Computed values

Within PET-OMat-S (machine-learned potential), NbWMo2 (Cmm2) (-3% [100] uniaxial strain) is found to have an energy relative to the unstrained structure of 15.88 meV atom⁻¹ and a σ (uniaxial, tension positive) of -10.46 GPa.
ordered RuGe0.25Si0.75 (R3) (+4.5% biaxial strain in (11-20), no Poisson relaxation) was studied in DFT-PBE, where its mean nearest-neighbour distance equals 2.431 Å, its shortest Ge–neighbor distance in the first coordination shell equals 2.496 Å and its distance from Ge to its farthest first-shell neighbor equals 3.132 Å.
Within DFT-r2SCAN, ordered In0.5Ga0.5P (P3m1) is found to have a calculated E_g of 1.02 eV. In the lab, In0.5Ga0.5P (alloy, F-43m) shows a band gap of 1.9 eV (298 K, direct, random alloy (disordered Ga/In)).
LiBiTi2O6 (R3) was studied in DFT-r2SCAN (remark: doubtful), where its shortest Bi–neighbor distance in the first coordination shell equals 2.319 Å.
Within PBE+U, Cs2TlCoF6 (C2/m) is found to have a calculated lowest unoccupied minus highest occupied band energy on the Brillouin-zone sampling grid (can exceed the band gap, 0 if smaller than 0.1 eV) of 1.15 eV.
HfPN3 (Amm2) was studied in DFT-PBEsol, where its elastic Debye temperature θ_D equals 459.5 K.
Within DFT (LDA), GeSi2N4 (Pm) (-1.2% equibiaxial strain in (100)) is found to have a unit-cell edge length a of 7.731 Å, a lattice parameter b of 2.916 Å, a c-axis lattice parameter of 7.635 Å, a ρ_calc of 4.083 g/cm³, a mean nearest-neighbour distance of 1.734 Å and a shortest Si–neighbor distance in the first coordination shell of 1.715 Å.
nitratine (NaNO3) (R-3c) (+1% uniaxial strain along [11-20], other dimensions held) was studied in DFT-r2SCAN (remark: doubtful), where its directionally averaged hole effective mass (harmonic mean) equals 6.966 m₀.
Within HSEsol, ordered Mg0.2Zn0.8O (I-4m2) is found to have a calculated smallest direct gap of 2.676 eV. When Mg0.2Zn0.8O (alloy, Fm-3m) is measured, the smallest direct gap is 4.73 eV (film, abstract says band gap).
HfSn3O8 (I-42m) (7.5 GPa) was studied in DFT-PBEsol, where its calculated smallest direct gap equals 2.194 eV.
Within DFT-PBEsol, Ca2Cd2AlAs (P-6) (-0.5% equibiaxial strain in (0001)) is found to have a volume per atom of 23.0 Å^3/atom.
Within PET-OMat-S+D3(BJ) (machine-learned potential), W3MoSe4Te4 (Pmm2) is found to have a formation enthalpy of -0.34 eV/atom.
CoRuAl (F-43m) was studied in SevenNet-0 (machine-learned potential) (remark: without LO-TO splitting), where its highest-frequency Γ mode without LO–TO splitting equals 263 cm-1.
YScB2N4 (Cm) was studied in DFT-r2SCAN (remark: doubtful), where its directionally averaged hole effective mass (harmonic mean) equals 1.248 m₀.
Within DFT (LDA), MgAg2SiSe4 (I-4) (remark: doubtful) is found to have a directionally averaged hole effective mass (harmonic mean) of 0.961 m₀.
rocksalt zirconium nitride was studied in DFT-r2SCAN, where its incompressibility equals 264 GPa. Experimentally, ZrN (Fm-3m) has a bulk modulus of 248 GPa.
Within DFT (LDA), IrCo (R-3m) (+3.6% [11-20] uniaxial strain) is found to have a volume per atom of 12.4 Å^3/atom.
ScAuGe (P63mc) (+3% biaxial strain in (11-20), no Poisson relaxation) was studied in DFT-r2SCAN, where its mean nearest-neighbour distance equals 2.720 Å, its shortest Ge–neighbor distance in the first coordination shell equals 2.645 Å and its distance from Ge to its farthest first-shell neighbor equals 3.380 Å.
Within DFT-PBE, TiNiCuAl (P4mm) (-1.2% biaxial strain in the (001) plane) is found to have a volume per atom of 13.3 Å^3/atom.
Within DFT-r2SCAN, hexagonal-diamond germanium is found to have a softest optical mode frequency at q = 0 (negative if unstable) of 54.18 cm-1.
Within DFT (LDA), CaTi2GeO6 (Fm-3m) (remark: doubtful) is found to have a directionally averaged hole effective mass (harmonic mean) of 1.262 m₀.
ordered Si1.5Ge0.5C (P3m1) (1.5 GPa) was studied in rev-vdW-DF2, where its volume per atom equals 13.7 Å^3/atom.
Within PBE0, W2MoSi6 (C222) (+1% equibiaxial strain in (001)) is found to have a calculated E_g of 0.98 eV.
KYSn2O6 (I-42m) was studied in MACE-MPA-0 (machine-learned potential), where its formation enthalpy equals -2.19 eV/atom.
Within DFT-PBE, Al3P2As (P3m1) is found to have an incompressibility of 77 GPa.
Th3Tl5 (Cmcm) was studied in DFT-PBEsol, where its calculated E_g equals 0.00 eV.
Within DFT-PBE, a two-dimensional crystal of iron selenide (uniaxial Δa/a_0 = +2% at fixed transverse dimensions, with a the shortest lattice vector) (remark: doubtful) is found to have an E_vac − E_F of 4.41 eV.
Within SevenNet-l3i5 (machine-learned potential), SnSi7C8 (P3m1) is found to have an incompressibility of 202 GPa.
Within DFT-PBEsol, antiperovskite Sc3InB (12 GPa) is found to have a mean density of states in a window of roughly ±0.2 eV centred on E_F of 1.095 states/eV per atom.
SbTe (P-3m1) was studied in DFT-PBEsol, where its unit-cell edge length a equals 4.297 Å, its c-axis lattice parameter equals 23.32 Å, its ρ_calc equals 6.663 g/cm³, its mean nearest-neighbour distance equals 3.019 Å and its closest interatomic contact involving antimony equals 2.929 Å. In the lab, SbTe (P-3m1) shows a = 4.26, c = 23.9 Å (BiSe type).
TaWMo (Fmm2) was studied in PET-OMat-S (machine-learned potential), where its volume per atom equals 16.6 Å^3/atom.
Ba2TiRuO6 (P4/mmm) was studied in DFT-PBEsol, where its mean density of states in a window of roughly ±0.2 eV centred on E_F equals 0.369 states/eV per atom, its spin polarisation near the Fermi level equals 17.77 % and its maximum local spin moment equals 0.379 μ_B.